Simulation summary

crystal	space group	system	functional	remark	highest zone-center phonon [cm-1]	experiment
VTe2	-	sheet	CHGNet 0.3.0 (machine-learned potential)	without LO-TO splitting	230	-
rocksalt BaSe	Fm-3m	P = 1.5 GPa	PET-OMat-S (machine-learned potential)	without LO-TO splitting	108	BaSe (Fm-3m) at ambient pressure: highest zone-centre phonon = 100 cm⁻¹ (infrared reflection TO mode)
YLiOSe	P3m1	constrained to the YLiOTe lattice	MACE-MPA-0 (machine-learned potential)	without LO-TO splitting	428	-
ordered InAs0.5P0.5	P-4m2	+2.4% biaxial strain in (001), no Poisson relaxation	GFN1-xTB (tight binding)	without LO-TO splitting	300	-
SnSi4Ge5	Cm	-	GFN1-xTB (tight binding)	without LO-TO splitting	345	-
ordered InP0.75Sb0.25	Amm2	-	GFN1-xTB (tight binding)	without LO-TO splitting	328	-
ordered Hf0.5Ti0.5N	P4/mmm	P = 4 GPa	PET-OMat-S (machine-learned potential)	without LO-TO splitting	547	-
TlGaPAs	Pmm2	-	DFT-LDA	without LO-TO splitting	320	-
InAlAsBi	P3m1	constrained to the InAlAsSb lattice	MACE-MPA-0 (machine-learned potential)	without LO-TO splitting	290	-
WO3	Pm-3m	+1% biaxial strain in (001), no Poisson relaxation	GGA-PBEsol	without LO-TO splitting	556	-
MoNbS4	P-6m2	under biaxial strain of +2.4% in the (0001) plane	PBE+D3(BJ)	without LO-TO splitting	429	-
ordered Sc0.5In0.5N	Pmn2_1	-	r2SCAN meta-GGA	without LO-TO splitting	626	-